First-principles data

r²SCAN gives CaIrGe3 (space group I4mm) a volume of 19.5 Å³ per atom.
r²SCAN gives Ba2LuSbO6 (space group Fm-3m) a volume of 14.6 Å³ per atom.
r²SCAN gives Na3Ti2TcO9 (space group P2_1/c) a volume of 10.9 Å³ per atom.
r²SCAN+rVV10 predicts that Ca2AuN (space group Cmcm) has a volume of 19.4 Å³ per atom. When it is measured, the volume is 19.89 Å³/atom (diffraction).
r²SCAN+rVV10 gives K2PdSeS (space group C2/m) a volume of 25.0 Å³ per atom.
r²SCAN gives Ti2TaGe2 (space group Cmmm) a volume of 16.1 Å³ per atom.
r²SCAN+D4 gives Ga2HfSe4 (space group P-3m1) a volume of 25.1 Å³ per atom.
r²SCAN+rVV10 gives MgSc2S4 (space group C2/m) a volume of 20.1 Å³ per atom. Experiment gives MgSc2S4 (Fd-3m) a volume of 21.43 Å³/atom (diffraction).
r²SCAN gives Tl2TeCl6 (space group Fm-3m) a volume of 29.1 Å³ per atom. As measured, it has a volume of 28.68 Å³/atom (diffraction).
r²SCAN+rVV10 gives K2SrBe2F8 (space group R-3m) a volume of 12.8 Å³ per atom.
r²SCAN+rVV10 gives RbIBr2 (space group C2/m) a volume of 38.3 Å³ per atom.
r²SCAN gives rock-salt AgCl (space group Fm-3m) a volume of 21.3 Å³ per atom. In experiments on it, the volume is 21.33 Å³/atom (diffraction).
r²SCAN predicts that TiTeSe (space group F-43m) has a volume of 25.9 Å³ per atom.
r²SCAN gives CoAl2 (space group Fm-3m) a volume of 14.7 Å³ per atom.
r²SCAN gives BaRu2H7 (space group Cmmm) a volume of 9.4 Å³ per atom.
r²SCAN predicts that SrAg2ZrF8 (space group I422) has a volume of 14.8 Å³ per atom.